Calculated properties

Task: estimate the MEAM (force field) result for intermetallic Fe5Co2MnNi2 (P4/mmm).
Answer: cell volume per atom 11.7 Å3/atom

Q: What does PET-OMAD-S+D3(BJ) (machine-learned potential) give for PS2ScTe2 (C2)?
A: The bulk modulus B is 28 GPa.

Task: estimate the r2SCAN result for the tungsten molybdenum nitride W3Mo5N8 (P-6m2) (-2.25% biaxial strain in the (0001) plane).
Answer: cell parameter a 2.783 Å, c 23.28 Å, ρ_calc 12.16 g/cm³, mean nearest-neighbour distance 2.143 Å, distance from molybdenum to the closest atom in its first coordination shell 2.120 Å and longest center-to-vertex distance in the Mo coordination polyhedron 2.203 Å

Q: What does LDA give for Pb2AsI (Amm2) (at 3 GPa)?
A: The cell volume per atom is 28.2 Å3/atom.

Task: estimate the rigid-ion Morse (force field) result for cubic SrZrO3 (Pm-3m) (at 7.5 GPa).
Answer: cell volume per atom 13.9 Å3/atom
Experiment gives SrZrO3 (Pnma) at ambient pressure a volume of 13.79 Å³/atom (diffraction).

Q: What does PBEsol give for the indium gallium arsenide In2GaAs3 (I-4m2)?
A: The cell volume per atom is 26.3 Å3/atom.

Q: What does MACE-MPA-0 (machine-learned potential) give for AlBN2 (P3m1) (-1.2% biaxial strain in the (0001) plane)?
A: The cell volume per atom is 8.1 Å3/atom.

Q: What does PBEsol give for the strontium zirconium ruthenium oxide Sr2ZrRuO6 (I4/m) (+2.4% uniaxial strain along [100])?
A: The cell volume per atom is 12.9 Å3/atom.

Task: estimate the HSE06@PBE result for BGeLiO4 (I-4) (+4.5% shear strain between [110] and [001]).
Answer: calculated Eg 6.41 eV

Task: estimate the SevenNet-0+D3(BJ) (machine-learned potential) result for the barium strontium copper oxide BaSrCuO3 (Imm2).
Answer: cell volume per atom 15.9 Å3/atom

Q: What does PBE+D3(BJ) give for Hf2SSe3 (P3m1) (+2% biaxial strain in the (0001) plane)?
A: The strain energy per atom is 8.184 meV atom⁻¹ and the average in-plane stress (tensile positive) is 2.753 GPa.

Task: estimate the PET-MAD-S 1.6 (machine-learned potential) result for Nb2O5 (Pmm2) (+4.5% biaxial strain in the (001) plane).
Answer: strain energy per atom 46.66 meV atom⁻¹ and average in-plane stress (tensile positive) 13.32 GPa

Q: What does revPBE give for the indium aluminum nitride InAlN2 (P3m1)?
A: The ΔHf is -0.52 eV/atom.

Task: estimate the HSE06@PBE result for Y2InGaO6 (P-6m2) (+3% biaxial strain in the (0001) plane).
Answer: calculated minimum direct band gap 4.230 eV

Q: What does PBE give for delta1-MoN?
A: The Debye temperature (elastic) is 661.1 K.

Q: What does vdW-DF2 give for the magnesium zinc oxide Mg3Zn2O5 (R-3m)?
A: The ΔHf is -2.64 eV/atom.

Task: estimate the PBEsol result for intermetallic LuTbMn4 (F-43m).
Answer: cell volume per atom 14.5 Å3/atom

Q: What does PBEsol give for the indium scandium zinc oxide InScZnO4 (R3m) (+0.8% biaxial strain in the (11-20) plane)?
A: The CBM effective mass is 0.26 mₑ.

Task: estimate the PW91 result for intermetallic RuCuAl4 (P4/nmm) (-2% biaxial strain in the (001) plane) (remark: doubtful).
Answer: strain energy per atom 5.951 meV atom⁻¹

Task: estimate the r2SCAN result for intermetallic PtAl4 (C2/m) (at 10 GPa).
Answer: electronic density of states near the Fermi level (within about 0.2 eV) 0.278 states/eV per atom

Task: estimate the GLLB-SC result for the strontium lead titanium oxide SrPbTi2O6 (Pmm2).
Answer: calculated Eg 3.68 eV
In experiments on Pb0.5Sr0.5TiO3 (alloy), the optical gap is 3.55 eV (film).

Q: What does PBE give for YZr2Ni3Al3 (Imm2) (+2.4% biaxial strain in the (001) plane, other dimensions held)?
A: The electronic density of states near the Fermi level (within about 0.4 eV) is 0.635 states/eV per atom and the average in-plane stress (tensile positive) is 5.877 GPa.

Q: What does HSE06@PBE give for cubic Hf3N4?
A: The calculated minimum direct band gap is 2.145 eV.
In the lab, it shows a band gap of 1.8 eV (cubic (c-Hf3N4)).

Task: estimate the rigid-ion Morse (force field) result for the barium titanium tin oxide Ba3Ti2SnO9 (Pmm2) (remark: doubtful).
Answer: cell volume per atom 13.2 Å3/atom

Task: estimate the PET-MAD-S 1.6 (machine-learned potential) result for the lutetium indium silicide LuIn2Si (P4/mmm).
Answer: lowest Γ-point phonon frequency excluding acoustic modes (imaginary reported as negative) -76.98 cm⁻¹

Q: What does rSCAN give for Ge5N8Si (R-3m) (-1.2% uniaxial strain along [1-100])?
A: The CBM effective mass is 0.37 mₑ.

Q: What does LDA give for CCrNTi (Cm) (-0.75% biaxial strain in the (001) plane)?
A: The calculated Eg is 0.00 eV.

Task: estimate the PBEsol result for GeSiN2O (Cc) (+1% uniaxial strain along [010]) (remark: doubtful).
Answer: hole conductivity effective mass (directional harmonic mean) 4.794 mₑ

Q: What does PBEsol give for cubic Laves phase Al2La (at 6 GPa) (remark: without LO-TO splitting)?
A: The maximum zone-center phonon frequency (no LO-TO splitting) is 372 cm⁻¹.

Task: estimate the rSCAN result for a two-dimensional (2D) nanosheet of Ga2Se2Te (on the lattice of Sb2Se2Te).
Answer: electronic density of states near the Fermi level (within about 0.2 eV) 0.592 states/eV per atom

Q: What does PBE give for the magnesium zinc gallium oxide MgZnGa4O8 (F-43m)?
A: The calculated Eg is 2.63 eV.
When Zn0.5Mg0.5Ga2O4 (alloy, spinel, Fd-3m) is measured, the optical gap is 4.75 eV (single crystal, optical absorption).

Task: estimate the PBE result for Ga2InN3 (P-3m1).
Answer: cell parameter a 3.125 Å, c 7.692 Å, ρ_calc 7.561 g/cm³, mean nearest-neighbour distance 2.187 Å, distance from indium to the closest atom in its first coordination shell 2.308 Å and longest center-to-vertex distance in the In coordination polyhedron 2.308 Å